Calculated properties

We ran r2SCAN+rVV10 on YPtBr (space group P4/nmm) and found that its volume is 23.3 Å³/atom. When polar orthorhombic zirconia is calculated with r2SCAN (remark: without LO-TO splitting), the highest zone-center phonon is 724 cm-1. In experiments on ZrO2 (monoclinic, P21/c), the highest zone-centre phonon is 757 cm⁻¹ (highest Raman-active mode, Raman spectroscopy). We ran r2SCAN on LiMnN (space group P42/mmc) and found that its formation energy is -0.49 eV/atom. When monoclinic Li4Fe3F12 (space group C2) is calculated with r2SCAN+U, the magnetic moment is 0.32 μB/atom. When orthorhombic SrMg3Pt3Sn2 (space group Cmcm) is calculated with PBE, the formation energy is -0.62 eV/atom. We ran PBE on nitinol austenite and found that its shear modulus is 30 GPa and its Young's modulus is 85 GPa. In experiments on it, the Young's modulus is 83 GPa (austenite, approximate value). In experiments on TiNi (phase not stated), the shear modulus is 27 GPa (parent (austenite) phase). We ran r2SCAN on CsCl-type GdZn and found that its largest atomic moment is 7.30 μB, its magnetisation is 1.96 T, its size of the spin polarisation at Fermi level is 13 % and its lead of parallel spins over the best other order is 37 meV per magnetic atom. Measurements on GdZn (Pm-3m) find a net moment of 3.68 μB/atom (at 5 K, from magnetisation curves, on a polycrystal). We ran PBE on orthorhombic MgVO3 (space group Cmcm) and found that its volume is 14.2 Å³/atom. In the lab, MgVO3 (Cmmm) shows a volume of 13.88 Å³/atom (diffraction). We ran r2SCAN on monoclinic Ca2AlCl7 (space group C2) and found that its volume is 28.1 Å³/atom. When LiRaSeF (space group P4/nmm) is calculated with HSE06, the volume is 22.9 Å³/atom. We ran r2SCAN on Ra2SrMoO6 (space group P21) and found that its density is 7.13 g/cm³, its energy above competing phases is 132 meV/atom and its cohesive energy is 5.43 eV/atom. We ran r2SCAN+rVV10 on tetragonal LiAlGeSe4 (space group I-4) and found that its formation energy is -0.83 eV/atom.